Simulation summary

We ran MACE-MPA-0 (machine-learned potential) on Fe3Co3AsP2 [Pm] (remark: without LO-TO splitting) and found that its top zone-centre optical mode is 400 1/cm.
When a sheet of InS (+1.5% biaxial strain in its plane) is calculated with PET-OMat-S (machine-learned potential), the energy relative to the unstrained structure is 3.386 meV per atom and the average in-plane stress (tensile positive) is 1.053 N/m.
When Hg4CdSeTe4 [I-4] is calculated with SCAN (remark: doubtful: it includes the strain energy of another functional's geometry), the formation energy is -0.22 eV atom⁻¹.
When Cs2PbGeI6 [P4/mmm] (at 6 GPa) is calculated with PBE, the ΔV/V is -20.23 %.
We ran PBEsol on HfSiGe2 [R3m] and found that its mean atomic volume is 24.3 Å^3/atom.
We ran rVV10 on GeTe [P6_3mc] and found that its mean atomic volume is 35.7 Å^3/atom. Measurements on GeTe (Fm-3m) find a volume of 27.27 Å³/atom (diffraction).
We ran r2SCAN+rVV10 on MgSn2Cd2S5 [Imm2] ((010) in-plane biaxial strain of +1.6%) and found that its computed band gap is 0.00 eV.
We ran optB88-vdW on LiMgPtSn [F-43m] and found that its D(E) averaged from about 0.2 eV below to about 0.2 eV above E_F is 0.279 states/eV per atom.
We ran SevenNet-l3i5 (machine-learned potential) on LiAuCl2 [Amm2] (remark: doubtful: it relaxed to a cell whose proportions differ from the given one's by over 8%) and found that its formation energy is -0.82 eV atom⁻¹.
We ran PBE+U on GdPr3Co8P8 [P4/mmm] and found that its mean atomic volume is 15.2 Å^3/atom.
We ran PBE on NbFeSb [F-43m] and found that its bulk modulus is 165 GPa.
We ran PBEsol on Hf2ZrO6 [P-3m1] (constrained to the Hf2TiO6 lattice) and found that its effective mass of electrons is 0.82 m₀.